## paramontroseite vanadium(IV) oxide, uniaxial ε_[001] = +2%, ε_⊥ = 0
DFT-HSE06 results
total magnetic moment per atom: 0.3 μ_B/atom

## MnFe14Al [Cmmm], ε_[001] = +0.5%, uniaxial
DFT-PBEsol results
total magnetic moment per atom: 1.9 μ_B/atom

## TiFeBC [P4/nmm]
MS2 results
remark: not the ground state
total magnetic moment per atom: 0.3 μ_B/atom

## CrFePt6 [P4/mmm], -0.8% biaxial strain parallel to (110)
v2-sregTM results
total magnetic moment per atom: 0.9 μ_B/atom

## Hf2MnFe3 [R-3m]
mBEEF results
total magnetic moment per atom: 1.2 μ_B/atom

## V3PO7 [R3m], 120° spin structure
LDA+U results
total magnetic moment per atom: 0.0 μ_B/atom

## pyrochlore Y2Mo2O7
DFT-HSE06 results
total magnetic moment per atom: 0.4 μ_B/atom

## Co4Pd [R-3m], ferromagnetic
DFT (LDA) results
total magnetic moment per atom: 1.4 μ_B/atom

## Co6RhNi [Pmm2]
DFT-r2SCAN results
total magnetic moment per atom: 1.5 μ_B/atom

## MnRe2O8 [P-3m1], +1.5% biaxial strain in the (0001) plane
LDA+U results
remark: not the ground state
total magnetic moment per atom: 0.5 μ_B/atom

## VMnIrRh [Pmmm], +3% biaxial strain parallel to (001)
DFT-PBEsol results
remark: doubtful
total magnetic moment per atom: 0.4 μ_B/atom

## Fe3CoSi4 [R3], +2.4% biaxial strain parallel to (0001)
DFT-r2SCAN results
total magnetic moment per atom: 0.4 μ_B/atom

## FeO [P63/mmc], spins 120° spiral
LDA+U results
total magnetic moment per atom: 0.0 μ_B/atom

## Co3Pd4Ni [Pmm2], +0.5% uniaxial strain along [010]
DFT-HSE06 results
total magnetic moment per atom: 1.1 μ_B/atom

## MnFe3Al2 [Cmmm]
vdW-DF2 results
total magnetic moment per atom: 0.2 μ_B/atom

## FeCuBi2O6 [R3]
DFT-r2SCAN results
remark: not the ground state; doubtful
total magnetic moment per atom: 0.3 μ_B/atom

## NbMoPt6 [P4/mmm]
LDA (VWN) results
total magnetic moment per atom: 0.2 μ_B/atom

## H2Mn2O3 [P-3m1]
rev-vdW-DF2 results
remark: not the ground state
total magnetic moment per atom: 1.4 μ_B/atom

## Li3NpO4 [Fmmm]
N12 results
total magnetic moment per atom: 0.2 μ_B/atom

## Ru2Ir9Co [P4/mmm], +1% biaxial strain in the (100) plane, other dimensions held
DFT-r2SCAN results
remark: doubtful
total magnetic moment per atom: 0.2 μ_B/atom

## In3Y4Fe2 [P2/m]
DFT-HSE06 results
total magnetic moment per atom: 0.4 μ_B/atom

## Fe3N2 [R-3c], parallel spins
AM05 results
total magnetic moment per atom: 0.3 μ_B/atom

## HfCo2Ga [P42/mmc]
PBEsol+SOC results
total magnetic moment per atom: 0.2 μ_B/atom
expt.: HfCo2Ga (Fm-3m): saturation moment per atom = 0.15 μB

## thallium cobalt trichloride [P63/mmc], parallel spins
MS-B86bl results
total magnetic moment per atom: 0.6 μ_B/atom

## ordered MnS0.5Te0.5 [Pmc21], lattice fixed to that of Mg2STe
DFT-HSE06 results
total magnetic moment per atom: 2.5 μ_B/atom

## Cr13CoIr2 [P4/mmm], lattice fixed to that of Fe13CoIr2
DFT-PBEsol results
remark: doubtful
total magnetic moment per atom: 0.4 μ_B/atom

## MnZnGa4O8 [F-43m], -2% biaxial strain parallel to (111)
DFT-HSE06 results
total magnetic moment per atom: 0.4 μ_B/atom

## OsSe2Br12 [C2/m]
r²SCAN+rVV10 results
total magnetic moment per atom: 0.1 μ_B/atom

## Pt3Ni4Si [P4/mmm], at 9 gigapascals
GAM results
total magnetic moment per atom: 0.3 μ_B/atom

## ordered Hf0.5Zr0.5Fe2 [P-3m1]
DFT-PBEsol results
total magnetic moment per atom: 0.9 μ_B/atom

## V2MoO6 [P-31m]
r²SCAN+SOC results
total magnetic moment per atom: 0.4 μ_B/atom

## CsKUBr6 [F-43m], +1% biaxial strain in the (111) plane
DFT-PBEsol results
total magnetic moment per atom: 0.2 μ_B/atom